Calculated properties

monoclinic Pb₂CoTeO₆ (space group C2/m), nickel at the cobalt position, substitution level 1/4
functional: DFT-r2SCAN
lattice constant a: 9.724 Å
lattice constant b: 5.661 Å
lattice constant c: 5.753 Å
mean distance from the doped site to its 6 nearest neighbours: 2.101 Å
change in volume per atom: -0.372 %

CaCrF5 (space group C2/m), Mn substituting for Cr (site 1 of 2), 1 in 4
functional: DFT-r2SCAN
lattice constant a: 7.527 Å
lattice constant b: 8.143 Å
lattice constant c: 7.539 Å
mean distance from the doped site to its 6 nearest neighbours: 1.924 Å
change in volume per atom: 0.403 %

orthorhombic MgB₄ (space group Pnma), beryllium at the boron position (5-fold site), substitution level 1/32
functional: DFT-PBEsol
lattice constant a: 5.472 Å
lattice constant b: 4.419 Å
lattice constant c: 7.399 Å
mean distance from the doped site to its 5 nearest neighbours: 1.840 Å
change in volume per atom: 1.279 %

hexagonal Ag₂PdSn (space group P6̄m2)
functional: DFT-r2SCAN
lattice constant a: 3.040 Å
lattice constant c: 9.426 Å
density: 9.703 g/cm³
mean distance to the nearest neighbour: 2.856 Å
shortest distance between two atoms: 2.795 Å

CaMgZn2Al (space group I-4m2)
functional: DFT-r2SCAN
lattice constant a: 4.258 Å
lattice constant c: 11.35 Å

orthorhombic MgPb₂SSe₂ (space group Imm2), indium at the lead position (site 2 of 2), 25% In-doped
functional: DFT-r2SCAN
lattice constant a: 4.056 Å
lattice constant b: 5.917 Å
lattice constant c: 12.50 Å
mean distance from the doped site to its 6 nearest neighbours: 2.947 Å
change in volume per atom: -2.398 %

orthorhombic Nb₂TiVO₈ (space group Cmmm)
functional: DFT-r2SCAN
lattice constant a: 6.581 Å
lattice constant b: 6.679 Å
lattice constant c: 6.063 Å
density: 5.142 g/cm³
mean distance to the nearest neighbour: 1.984 Å
mean distance from O to its 3 nearest neighbours: 2.005 Å

β-PtO2 (space group Pnnm)
functional: DFT-r2SCAN
lattice constant a: 4.512 Å
lattice constant b: 4.547 Å
lattice constant c: 3.157 Å
observed: a = 4.484, b = 4.539, c = 3.136 Å (experimental value quoted from Range et al. 1987, on the paper's own axes)

rhombohedral GeSi₅ (space group R3)
functional: DFT-PBEsol
lattice constant a: 6.666 Å
lattice constant c: 19.09 Å

orthorhombic Rh₇Ni (space group Immm)
functional: DFT-r2SCAN
lattice constant a: 5.345 Å
lattice constant b: 5.338 Å
lattice constant c: 7.546 Å
density: 12.02 g/cm³
mean distance to the nearest neighbour: 2.669 Å
mean distance from Ni to its 12 nearest neighbours: 2.670 Å

monoclinic NiNbO₄ (space group C2/m)
functional: DFT-r2SCAN
lattice constant a: 11.88 Å
lattice constant b: 3.931 Å
lattice constant c: 6.414 Å
density: 5.004 g/cm³
mean distance to the nearest neighbour: 1.845 Å
β of the conventional cell: 107.2 °

tetragonal GaBAs₂ (space group I4̄2d), mercury at the gallium position, substitution level 1/16
functional: DFT-r2SCAN
lattice constant a: 5.289 Å
lattice constant c: 10.20 Å
mean distance from the doped site to its 4 nearest neighbours: 2.540 Å
change in volume per atom: 0.611 %

trigonal Ba₂H₃I (space group P3̄m1), strontium at the barium position, 25% Sr-doped
functional: DFT-HSE06
lattice constant a: 4.433 Å
lattice constant c: 8.008 Å
mean distance from the doped site to its 4 nearest neighbours: 2.536 Å
change in volume per atom: -3.898 %

MgGa5 (space group R32)
functional: DFT-PBEsol
lattice constant a: 5.129 Å
lattice constant c: 14.24 Å

tetragonal TaCo₂Al₅ (space group I4/mmm)
functional: DFT-r2SCAN
lattice constant a: 3.893 Å
lattice constant c: 14.24 Å
density: 6.675 g/cm³
mean distance to the nearest neighbour: 2.475 Å
shortest distance between two atoms: 2.382 Å

triclinic Cu₁₀Sn₅Te₁₃I₂ (space group P1), closely spaced impurity pair
functional: DFT-r2SCAN
lattice constant a: 9.730 Å
lattice constant b: 9.796 Å
lattice constant c: 10.69 Å
shortest distance between the two I atoms: 3.808 Å

orthorhombic BiTaO₄ (space group Pnc2), antimony at the bismuth position, substitution level 1/4
functional: DFT-HSE06
lattice constant a: 5.438 Å
lattice constant b: 5.280 Å
lattice constant c: 5.723 Å
mean distance from the doped site to its 6 nearest neighbours: 2.297 Å
change in volume per atom: -0.389 %

orthorhombic Co₆AgCu₇ (space group Amm2), platinum at the cobalt position (site 3 of 6), 8.33% Pt-doped
functional: DFT-PBEsol
lattice constant a: 4.110 Å
lattice constant b: 2.527 Å
lattice constant c: 31.17 Å
mean distance from the doped site to its 12 nearest neighbours: 2.578 Å
change in volume per atom: 1.850 %

orthorhombic Ta₃NbIr₅ (space group Imm2)
functional: DFT-r2SCAN
remark: doubtful: the cells may differ in a second way, such as a distortion that only some of them made, so their differences needn't come from the stated change
lattice constant a: 3.927 Å
lattice constant b: 8.349 Å
lattice constant c: 8.681 Å

SiTe₂, tin at the silicon position in a sheet, substitution level 1/8
functional: DFT-r2SCAN
lattice constant a: 6.909 Å
lattice constant b: 8.896 Å
height between the outermost atoms: 3.935 Å
mean distance from the doped site to its 4 nearest neighbours: 2.766 Å
change in area per atom: 1.324 %

monoclinic Ag₅Cu₂ (space group C2/m)
functional: DFT-r2SCAN
lattice constant a: 9.577 Å
lattice constant b: 2.875 Å
lattice constant c: 7.955 Å
density: 10.11 g/cm³
mean distance to the nearest neighbour: 2.641 Å
β of the conventional cell: 91.45 °

cubic Hf₃N₄, molybdenum at the hafnium position, substitution level 1/12
functional: DFT-r2SCAN
lattice constant a: 6.678 Å
mean distance from the doped site to its 8 nearest neighbours: 2.286 Å
change in volume per atom: -1.298 %

GdFeSi (space group P4/nmm)
functional: DFT-PBEsol
lattice constant a: 3.989 Å
lattice constant c: 6.555 Å
observed: a = 4.001, c = 6.798 Å (PbFCl type)

orthorhombic SrS₃ (space group Aea2), lutetium at the strontium position, 25% Lu-doped
functional: DFT-r2SCAN
lattice constant a: 6.784 Å
lattice constant b: 8.080 Å
lattice constant c: 6.985 Å
mean distance from the doped site to its 9 nearest neighbours: 2.994 Å
change in volume per atom: -4.961 %